{"formula": "MgCdTe2", "sg": "I-42d", "xc": "DFT (PBEsol)", "minimum optical phonon frequency ω_min at the Γ point (imaginary modes negative) [cm⁻¹]": 39.05, "relative permittivity ε_r (electronic contribution, averaged over directions)": 6.884, "n_avg (long-wavelength limit, mean over directions)": 2.624}
{"formula": "2H-ScCuO2", "sg": "P63/mmc", "case": "+1.6% biaxial strain in the (0001) plane", "xc": "PET-OMat-S (machine-learned potential)", "V/N [Å3/atom]": 13.4, "lab value": "unstrained ScCuO2 (P63/mmc): volume = 12.79 Å³/atom (300 K, diffraction)"}
{"formula": "FeNi", "sg": "Fmmm", "xc": "DFT (PBEsol)", "V/N [Å3/atom]": 10.8, "lab value": "FeNi (P4/mmm): volume = 11.49 Å³/atom (diffraction)"}
{"formula": "Zr2NbO6", "sg": "I4/mmm", "case": "+1.2% (110) biaxial strain", "xc": "DFT (PBEsol)", "DOS within ~0.2 eV of E_F [states/eV per atom]": 0.528, "strain energy per atom [meV per atom]": 5.290, "half-trace of the in-plane stress tensor (compression negative) [GPa]": 6.736}
{"formula": "InSc5N6", "sg": "C2/m", "xc": "hybrid DFT (HSE06)", "calculated electronic band gap [eV]": 1.43}
{"formula": "RuCoNiSi6", "sg": "P3m1", "case": "+3% biaxial strain in the (0001) plane", "xc": "DFT (PBEsol)", "strain along the (0001) plane normal [%]": -2.343}
{"formula": "ordered GaSe0.75S0.25", "sg": "P3m1", "case": "uniaxially strained by -1% along [1-100]", "xc": "PBEsol+D3(BJ)", "electron effective mass m* [m0]": 0.13}
{"formula": "SnTi2Pb3O9", "sg": "Cm", "case": "+4.5% [001]/[010] shear strain", "xc": "DFT (r2SCAN)", "hole effective mass (harmonic mean over directions) [m0]": 0.587, "strain energy per atom [meV per atom]": 5.542, "shear component of the stress tensor [GPa]": 2.187}
{"formula": "Li6S2HI", "sg": "C2", "case": "+3% (001) biaxial strain, out-of-plane dimension fixed", "xc": "DFT (PBEsol)", "remark": "doubtful", "strain energy per atom [meV per atom]": 6.148}
{"formula": "InS", "sg": "C2/m", "case": "+1% (001) biaxial strain", "xc": "PET-MAD-S 1.6+D3(BJ) (machine-learned potential)", "minimum optical phonon frequency ω_min at the Γ point (imaginary modes negative) [cm⁻¹]": 53.55}
{"formula": "HfSiO4", "sg": "F-43m", "xc": "HSE06@PBE", "calculated electronic band gap [eV]": 6.36, "lab value": "HfSiO4 (amorphous): band gap = 6.0 eV"}
{"formula": "Si", "sg": "Pm-3m", "case": "under 10 GPa pressure", "xc": "DFT (PBEsol)", "DOS within ~0.4 eV of E_F [states/eV per atom]": 0.400}
{"formula": "Al6P5As", "sg": "Pmm2", "case": "using the Ga6P5As cell parameters", "xc": "HSE06@PBE", "calculated E_g (direct) [eV]": 2.142}
{"formula": "cubic diamond (C)", "case": "uniaxially strained by -1.5% along [110]", "xc": "DFT (PBEsol)", "total (electronic + ionic) dielectric constant": 5.9, "lab value": "unstrained C (Fd-3m): static permittivity = 5.7 (roughly)"}
{"formula": "Pt2SnTe6", "sg": "P-3m1", "xc": "rev-vdW-DF2", "ΔE_f [eV per atom]": -0.30}
{"formula": "GaSb", "case": "+3% (001) biaxial strain", "xc": "DFT (PBE)", "minimum optical phonon frequency ω_min at the Γ point (imaginary modes negative) [cm⁻¹]": 205.4}